We ran HISS on Hf substituting for Ca (10-fold site) in Ca3SiO (Imma) (1 in 18) and found that its calculated widest gap in the density of states around E_F is 0.421 eV and its calculated HOMO-LUMO gap is 0.000 eV. In the lab, undoped Ca3SiO (Imma) shows a band gap of 0.87 eV (powder, diffuse reflectance). When Cs on the K site in Au1 K1 S3 (C2/c, No. 15) (site fraction 1/6) is calculated with DFT (r2SCAN), the calculated widest gap in the density of states around E_F is 2.061 eV and the calculated HOMO-LUMO gap is 2.061 eV. When neutral antisite Hf on the K sublattice in Hf1 K2 O6 Po1 (Fm-3m, No. 225) (supercell of 30 atoms) is calculated with hybrid DFT (HSE06), the calculated widest gap in the density of states around E_F is 1.642 eV and the calculated HOMO-LUMO gap is 0.000 eV. When Se on the P site (site 4 of 5) in Al2 In4 P5 Sb1 (P1, No. 1) (site fraction 1/10) is calculated with DFT (PBEsol), the calculated widest gap in the density of states around E_F is 0.259 eV and the calculated HOMO-LUMO gap is 0.000 eV.